Task: estimate the non-SCC DFTB (tight binding) result for hexagonal O2Si (P6222, hexagonal) ((0001) biaxial strain, ε = -0.5%).
Answer: strain energy Es 0.279 meV per atom and mean biaxial stress (tension positive) -0.688 GPa

Task: estimate the GGA-PBEsol result for tetragonal As3GaIn2 (I-4m2, tetragonal).
Answer: unit-cell edge length a 4.204 Å, cell parameter along the c axis 17.88 Å, ρ 5.507 g cm⁻³ and average nearest-neighbour interatomic distance 2.555 Å

Task: estimate the SevenNet-0 (machine-learned potential) result for fluorite-type CoSi2 (Fm-3m, cubic) (remark: without LO-TO splitting).
Answer: ω_max(Γ) 319 cm-1

Q: What does HSE06@PBE give for a 2D form of GaInSSe (both in-plane lattice constants changed by +1%)?
A: The calculated direct band gap is 2.159 eV.

Q: What does GW (G0W0@PBE) give for KI (Fm-3m) (at 6 GPa)?
A: The calculated energy gap is 6.40 eV.
Experiment gives KI (rocksalt, Fm-3m) at ambient pressure a band gap of 6.0 eV.

Q: What does GFN1-xTB (tight binding) give for a 2D form of S2W (+1.5% uniaxial strain along the shortest lattice vector)?
A: The softest optical mode frequency at q = 0 (negative if unstable) is 303.9 cm-1.

Task: estimate the GGA-PBEsol result for MgCdZn6O8 (Cm) (-0.5% biaxial strain in the (001) plane).
Answer: unit-cell edge length a 10.48 Å, b 6.521 Å, cell parameter along the c axis 7.741 Å, ρ 5.581 g cm⁻³, average nearest-neighbour interatomic distance 1.975 Å and distance from cadmium to the closest atom in its first coordination shell 2.140 Å

Q: What does GGA-PBEsol give for monoclinic HfSe8Sn2Zr (C2, monoclinic)?
A: The cell volume per atom is 30.2 Å³/atom.

Task: estimate the r2SCAN meta-GGA result for trigonal Si3Sn (P3m1, trigonal).
Answer: softest optical mode frequency at q = 0 (negative if unstable) 51.46 cm-1

Task: estimate the PW91 result for tetragonal O2PbSeZr (P4/mmm, tetragonal) (P = 5 GPa).
Answer: calculated direct band gap 1.070 eV

Q: What does DFT-LDA give for tetragonal O2SnZn (P4mm, tetragonal)?
A: The heat of formation is -1.25 eV per atom.

Q: What does GGA-PBEsol give for BaSrZrTiO6 (Pmm2) (+4.5% biaxial strain in the (001) plane) (remark: doubtful)?
A: The reciprocal of the direction-averaged inverse hole effective mass is 1.612 m0.

Task: estimate the r2SCAN meta-GGA result for tetragonal Co2Fe (I4/mmm, tetragonal).
Answer: cell volume per atom 11.1 Å³/atom

Task: estimate the GGA-PBE result for a 2D form of GeO (remark: doubtful).
Answer: reciprocal of the direction-averaged inverse hole effective mass 1.893 m0

Q: What does r2SCAN meta-GGA give for bcc Nb?
A: The cell volume per atom is 18.1 Å³/atom.
Experiment gives it a volume of 17.98 Å³/atom (diffraction).

Q: What does DFT-LDA give for monoclinic As3Ga2In2Sb (Cm, monoclinic)?
A: The heat of formation is -0.20 eV per atom.